Experimentally, SnSe (Fm-3m) has a volume of 27.27 Å³/atom (diffraction). With optB86b-vdW, we obtain for orthorhombic tin(II) selenide (Pnma, #62) a volume per atom of 27.0 Å3/atom.
As measured, Sn2K2S5 (C2/c) has a band gap of 2.36 eV (monoclinic). Calculations on monoclinic Sn2K2S5 (C2/c, #15) with HSE06, corrected for spin-orbit coupling yield a calculated energy gap of 2.41 eV.
Calculations on cubic Bi12GeO20 (I23, #197) with r²SCAN+rVV10, corrected for spin-orbit coupling yield a formation energy from the elements of -1.27 eV/atom.
Experimentally, MnI2 (P-3m1) has a band gap of 4.4 eV (film, 1 layer, scanning tunnelling microscopy and spectroscopy). With rev-vdW-DF2, we obtain for CdI2-type manganese diiodide a calculated energy gap of 1.39 eV.
With HSE06 with spin-orbit coupling, we obtain for Rb2Cu2TiS4 (P42/mcm) (on the r2SCAN structure) a calculated minimum vertical gap between the valence and conduction bands of 3.00 eV.
With B3LYP, we obtain for trigonal dilithium hexafluorozirconate (remark: the highest of several in any direction) a Γ-point LO phonon wavenumber of 618 cm⁻¹.
As measured, B6O (R-3m) has a = 5.374, c = 12.331 Å (diffraction). With DFT-PBEsol, we obtain for rhombohedral B6O (hexaboron monoxide) (R-3m, #166) an a of 5.366 Å and a lattice constant c of 12.258 Å.
Measurements on Cr3Si (Pm-3n) find a volume of 11.81 Å³/atom (diffraction). Calculations on cubic Cr3Si (trichromium silicide) (Pm-3n, #223) with r²SCAN0 yield a volume per atom of 14.8 Å3/atom.
In experiments on CoPt3 (Pm-3m), the volume is 14.06 Å³/atom (diffraction). With RPBE, we obtain for CoPt3 (Pm-3m) a volume per atom of 15.0 Å3/atom.
Calculations on titanite-type CaSi2O5 (C2/c) with optB88-vdW yield a G (polycrystalline average) of 64.3 GPa, a polycrystalline Young's modulus E of 171 GPa, a ν_iso of 0.331, a C11 of 258 GPa, a C12 of 86.4 GPa and a C13 of 89.6 GPa.
Experiment gives OsP2 (Pnnm) a band gap of 1.13 eV (powder, 298 K, diffuse reflectance). Calculations on marcasite-type osmium diphosphide (at the r2SCAN geometry) with r²SCAN with spin-orbit coupling yield a calculated energy gap of 0.87 eV.
As measured, CaZn2P2 (P-3m1) has a volume of 19.31 Å³/atom (diffraction). With r²SCAN+D4, we obtain for CaZn2P2 (P-3m1) a volume per atom of 18.8 Å3/atom.